Calculated properties

Pb3SnSe2Te2 in No. 160 was studied in GW (G0W0 from r2SCAN), where its theoretical E_gap equals 0.57 eV.
K4Li4Te3Se in No. 6 was studied in CAM-B3LYP, where its theoretical E_gap equals 5.88 eV.
Sc3In3Sn2GeAl3 in No. 2 was studied in HSE06, where its theoretical E_gap equals 0.00 eV.
Within HSE06, Ag2InAlTe4 in No. 82 is found to have a theoretical E_gap of 1.48 eV.
Within HSE06, Ta2Mo5 in No. 139 is found to have a theoretical E_gap of 0.00 eV.
Within HSE06, Sc2Au2C in No. 166 is found to have a theoretical E_gap of 0.00 eV.
Within WC, davemaoite (CaSiO3) in No. 221 (+4.5% biaxial strain in (110), no Poisson relaxation) is found to have a theoretical E_gap of 2.51 eV.
Within AM05, SnGePb6 in No. 156 is found to have a theoretical E_gap of 0.00 eV.
Within HISS, ZnHg3S4 in No. 38 (lattice fixed to that of ZnHg3Se4) is found to have a theoretical E_gap of 1.18 eV.
Within GGA-PBEsol, RuO2 in No. 136 (+3% biaxial strain in (110), no Poisson relaxation) is found to have a theoretical E_gap of 0.00 eV. As measured, unstrained RuO2 (P42/mnm) has a band gap of 0 eV (a metal, no gap).
Within HSE06, ZrMoSe3Te in P3m1 (at 4 GPa) is found to have a theoretical E_gap of 0.00 eV.
Within HSE06, CdAl2S4 in No. 111 is found to have a theoretical E_gap of 3.48 eV. Measurements on CdAl2S4 (tetragonal, I-4) find a band gap of 4.2 eV (approximate).
Within LMBJ, MgCdZnS3 in No. 160 is found to have a theoretical E_gap of 3.27 eV.
Within GGA-PBEsol, HfNbRuCu in No. 47 is found to have a theoretical E_gap of 0.00 eV.
Within LDA, AlPd2Ga in No. 63 (lattice fixed to that of MgPd2Ga) is found to have a theoretical E_gap of 0.00 eV.
Within HSE06, Au2Ga2GeO6 in No. 12 (under 9 GPa pressure) is found to have a theoretical E_gap of 1.52 eV.
SrMgO2 in No. 152 was studied in HSE06, where its theoretical E_gap equals 4.81 eV.
ZnO in No. 160 (uniaxial strain ε = +1.5% along [0001]) was studied in r²SCAN, where its theoretical E_gap equals 1.15 eV. Experimentally, unstrained ZnO (hexagonal) has a band gap of 3.2 eV (300 K, direct).
Ba6ZrSe8 in No. 225 was studied in HSE06, where its theoretical E_gap equals 2.78 eV.
Within HSE03, V2MoCr in F-43m is found to have a theoretical E_gap of 0.00 eV.
Within rev-vdW-DF2, CsLiSnBr4Cl2 in No. 5 is found to have a theoretical E_gap of 1.74 eV.
Within vdW-DF-cx, Zr2Cd3 in No. 129 (lattice fixed to that of Zr2Au3) is found to have a theoretical E_gap of 0.00 eV.
Sn4TiS4Se6 in No. 156 (under 4 GPa pressure) was studied in optB86b-vdW (remark: doubtful: the gap is so narrow that the bands may be crossed or inverted), where its theoretical E_gap equals 0.05 eV.
Within HSE06, W3V in P4/mmm is found to have a theoretical E_gap of 0.00 eV.
TiCuB in No. 164 (lattice fixed to that of TiAuB) was studied in HSE06, where its theoretical E_gap equals 0.00 eV.
Within HSE06, ZrPtZn in No. 189 is found to have a theoretical E_gap of 0.00 eV.
corundum-type Ga2O3 was studied in r2SCANh, where its theoretical E_gap equals 4.59 eV. When it is measured, the band gap is 5.1 eV (α, corundum).
Within B1WC, CdHg2ZnTe4 in No. 115 (+2% biaxial strain in (110), no Poisson relaxation) is found to have a theoretical E_gap of 0.50 eV.
Within r²SCAN, Rb2HgSiSe4 in No. 121 is found to have a theoretical E_gap of 2.28 eV.
Within HISS, ZrTiW4 in No. 216 is found to have a theoretical E_gap of 0.00 eV.
Within HISS, wurtzite ZnS in P63mc (+6.75% shear strain between [1-100] and [0001]) is found to have a theoretical E_gap of 3.85 eV. Experiment gives unstrained ZnS (2H, P63mc) a band gap of 3.91 eV (2 K, gap at Gamma).
Pd3Au in I4/mmm (-2.25% biaxial strain in the (100) plane) was studied in HSE12, where its theoretical E_gap equals 0.00 eV.